Calculated properties

Within r2SCAN meta-GGA, a substitutional Mn impurity at the Rh site in InRhF6 (R-3, No. 148) (1-in-4 replacement) (remark: doubtful) is found to have a net μ_spin per cell of 3.999 μ_B.
Within r2SCAN meta-GGA, the (0001) face of ScIr2Ga4 (R-3m, No. 166) (film thickness 13.8 Å) is found to have a ⟨dNN⟩ of 2.575 Å, a slab thickness between the outermost nuclei of 12.34 Å and a smallest interatomic separation of 2.516 Å.
The (110) face of CuGa2AsSe2 (Cmc2_1, No. 36) (film thickness 11.9 Å) was studied in r2SCAN meta-GGA, where its calculated band-gap energy equals 0.9 eV.
The (100) face of RuSnSe (P2_1/c, No. 14) (film thickness 11.8 Å) was studied in r2SCAN meta-GGA, where its conduction band minimum below the vacuum level equals 3.9 eV.
Within GGA-PBEsol, the (101) face of MgSc4Al5 (P4/mmm, No. 123) (film thickness 6.2 Å) is found to have a density of electronic states g(E) within roughly 0.2 eV on either side of the Fermi level of 0.950 states/eV per atom.
Within GGA-PBEsol, Sn substituting for Ir in NbIr (P4/mmm) (1 in 16) (remark: doubtful) is found to have a substitutional energy of 0.5 eV.
Within r²SCAN+D3(BJ), a substitutional Si impurity at the Ga site (site 2 of 3) in Ga3Al5As7Sb (Cm, No. 8) (1-in-6 replacement) (remark: doubtful) is found to have a substitutional energy of 1.7 eV.
Cs2LiBi (Cmcm, No. 63) was studied in LC-ωPBE, where its calculated widest gap in the density of states around EF equals 5.230 eV and its calculated highest occupied to lowest unoccupied eigenvalue gap equals 5.230 eV.
Ca2Cu2Sn (C2/c, No. 15) was studied in GGA-PBEsol, where its enthalpy of formation equals -0.4 eV atom⁻¹.
A substitutional Ge impurity at the As site (site 2 of 3) in In6As5Sb (P-1, No. 2) (1-in-10 replacement) was studied in MGGAC, where its density of electronic states g(E) within roughly 0.4 eV on either side of the Fermi level equals 0.450 states/eV per atom.
Within SG4, Ba3GeO (I4/mcm) is found to have a volume per atom of 30 Å³ per atom.
In experiments on KTlCl4 (I41/a), the volume is 30.33 Å³/atom (diffraction). Within PET-OMAD-S (machine-learned potential), KTlCl4 (I41/a) is found to have a volume per atom of 30 Å³ per atom.
Within HSE06 hybrid DFT, the (010) face of TaWMo2 (Imm2, No. 44) (film thickness 6.7 Å) (remark: doubtful: it includes the strain energy of another functional's geometry) is found to have a surface formation energy of 3.5 J/m^2.
Within r2SCAN meta-GGA, SrPd3Si (P4/nmm) is found to have a density of electronic states g(E) within roughly 0.4 eV on either side of the Fermi level of 0.378 states/eV per atom.
SiGeC3 (Cm) was studied in GFN1-xTB (tight binding), where its electron effective mass equals 0.46 mₑ.
Within PBEsol+DMFT, the (10-10) face of Sc2FeCo3 (P6_3/mmc, No. 194) (film thickness 8.4 Å) is found to have a calculated band-gap energy of 0.0 eV.
Within GGA-PBEsol, CaMg2CdTe2Se2 (I4/mmm, No. 139) (remark: doubtful: the cell and its end members may not have kept one structure) is found to have an energy relative to the composition-weighted average of CaMg2CdSe4 and CaMg2CdTe4 in their I4/mmm forms of 26.31 meV atom⁻¹.
Within r2SCAN meta-GGA, a neutral vacancy on the Cu sublattice (site 2 of 4) in Au3Cu4InSn8 (P3m1, No. 156) (supercell size: 48 atoms, reference: pure elements) is found to have an energy of formation of 0.4 eV.
Within HSE06+D3(BJ), a substitutional Te impurity at the I site in ICl (Cmcm, No. 63) (1-in-16 replacement) is found to have a calculated widest gap in the density of states around EF of 1.347 eV, a calculated highest occupied to lowest unoccupied eigenvalue gap of 1.347 eV, a net μ_spin per cell of 1 μ_B and a maximum site-projected spin moment of 0.627 μ_B.
Within HSE06 hybrid DFT, Ge substituting for Al (next to 6 Al, 3 Ta and 3 Zr) in Zr3Ta3Al2C4 (P3m1) (1 in 6) is found to have a density of electronic states g(E) within roughly 0.4 eV on either side of the Fermi level of 0.258 states/eV per atom.
Within HSE06 hybrid DFT, the (001) face of TaNb5Mo6 (Immm, No. 71) (film thickness 6.8 Å) (remark: doubtful: it includes the strain energy of another functional's geometry) is found to have a surface formation energy of 3.0 J/m^2.
A sheet of Mo4S5Se2Te (Pm) (2 layers) was studied in SCAN+rVV10, where its calculated smallest valence-to-conduction band gap at the same k-point equals 1.229 eV.
Within r2SCAN meta-GGA, Cu2CdGeSeS3 (Cm, No. 8) is found to have an enthalpy of formation of -0.5 eV atom⁻¹.
A substitutional Cd impurity at the Co site in L21 FeCo2Ga (1-in-16 replacement) was studied in GGA-PBEsol, where its density of electronic states g(E) within roughly 0.4 eV on either side of the Fermi level equals 0.559 states/eV per atom, its spin polarization near EF equals -23.62 %, its net μ_spin per cell equals 38.96 μ_B and its maximum site-projected spin moment equals 2.775 μ_B.